Computed values

| Compound | Symmetry | measured | Method | Result |
|---|---|---|---|---|
| Ni2CoTeO6 | R3 | - | hybrid DFT (HSE06) | sizes of the largest moments within atomic spheres (Co) 2.60 μB; sizes of the largest moments within atomic spheres (Ni) 1.71 μB |
| Rh(Se2O5)(SeO4) | No. 9 | - | hybrid DFT (HSE06) | sizes of the largest moments within atomic spheres (Rh) 0.54 μB; sizes of the largest moments within atomic spheres (O) 0.11 μB |
| Li2VWO6 | No. 1 | - | hybrid DFT (HSE06) | sizes of the largest moments within atomic spheres (V) 0.72 μB |
| Tl4VBr7 | No. 12 | - | hybrid DFT (HSE06) | sizes of the largest moments within atomic spheres (V) 1.85 μB |
| Ag3NiBr2F6 | No. 12 | - | hybrid DFT (HSE06) | sizes of the largest moments within atomic spheres (Ni) 0.91 μB; sizes of the largest moments within atomic spheres (Ag) 0.42 μB; sizes of the largest moments within atomic spheres (Br) 0.23 μB |
| Rb2AgF4 | No. 139 | - | hybrid DFT (HSE06) | sizes of the largest moments within atomic spheres (Ag) 0.63 μB; sizes of the largest moments within atomic spheres (F) 0.12 μB |
| MnGeF4 | No. 31 | - | hybrid DFT (HSE06) | sizes of the largest moments within atomic spheres (Mn) 4.21 μB |
| Ba2CoO4 | No. 14 | ordered moment = 2.69 μB (monoclinic, single crystal, for Co, 5 K, single-crystal neutron diffraction) | hybrid DFT (HSE06) | sizes of the largest moments within atomic spheres (Co) 3.04 μB; sizes of the largest moments within atomic spheres (O) 0.41 μB |
| ordered TaSe0.5S1.5 | No. 187 | - | hybrid DFT (HSE06) | sizes of the largest moments within atomic spheres (Ta) 0.46 μB |
| CaCuCo2F8 | No. 65 | - | hybrid DFT (HSE06) | sizes of the largest moments within atomic spheres (Co) 2.65 μB; sizes of the largest moments within atomic spheres (Cu) 0.84 μB |
| Sr4Fe3MoO12 | No. 123 | - | hybrid DFT (HSE06) | sizes of the largest moments within atomic spheres (Fe) 4.02 μB; sizes of the largest moments within atomic spheres (O) 0.11 μB |
| cubic double perovskite Sr2CrNbO6 | - | - | hybrid DFT (HSE06) | sizes of the largest moments within atomic spheres (Cr) 2.39 μB |
| FeV3O8 | No. 8 | - | hybrid DFT (HSE06) | sizes of the largest moments within atomic spheres (Fe) 3.94 μB; sizes of the largest moments within atomic spheres (V) 0.72 μB; sizes of the largest moments within atomic spheres (O) 0.14 μB |
| NaCaVCl6 | No. 163 | - | hybrid DFT (HSE06) | sizes of the largest moments within atomic spheres (V) 1.76 μB |
| Sr2Co2O5 | No. 1 | SrCoO2.5 (Ima2): ordered moment = 3.12 μB (for Co, give or take 0.13, the larger of two, on the octahedral site, at 10 K, by neutron diffraction, on a powder) | hybrid DFT (HSE06) | sizes of the largest moments within atomic spheres (Co) 2.94 μB; sizes of the largest moments within atomic spheres (O) 0.30 μB |
| TlCuVCl5 | No. 15 | - | hybrid DFT (HSE06) | sizes of the largest moments within atomic spheres (V) 1.78 μB |
| Cu3O2(PO4) | No. 36 | - | hybrid DFT (HSE06) | sizes of the largest moments within atomic spheres (Cu) 0.77 μB |
| double perovskite Ca2FeIrO6 | - | - | hybrid DFT (HSE06) | sizes of the largest moments within atomic spheres (Fe) 3.98 μB; sizes of the largest moments within atomic spheres (Ir) 0.87 μB; sizes of the largest moments within atomic spheres (O) 0.24 μB |
| La2FePdO6 | No. 12 | - | hybrid DFT (HSE06) | sizes of the largest moments within atomic spheres (Fe) 3.93 μB; sizes of the largest moments within atomic spheres (Pd) 0.45 μB |
| AcCrO3 | No. 221 | - | hybrid DFT (HSE06) | sizes of the largest moments within atomic spheres (Cr) 2.39 μB |
| Ba2CuO2I2 | No. 139 | - | hybrid DFT (HSE06) | sizes of the largest moments within atomic spheres (Cu) 0.66 μB |
| RaSrMn2O6 | P63/mmc | - | hybrid DFT (HSE06) | sizes of the largest moments within atomic spheres (Mn) 2.61 μB |
| RuO2 | No. 60 | - | hybrid DFT (HSE06) | sizes of the largest moments within atomic spheres (Ru) 1.10 μB |
| CsNa2WBr8 | No. 2 | - | hybrid DFT (HSE06) | sizes of the largest moments within atomic spheres (W) 0.67 μB |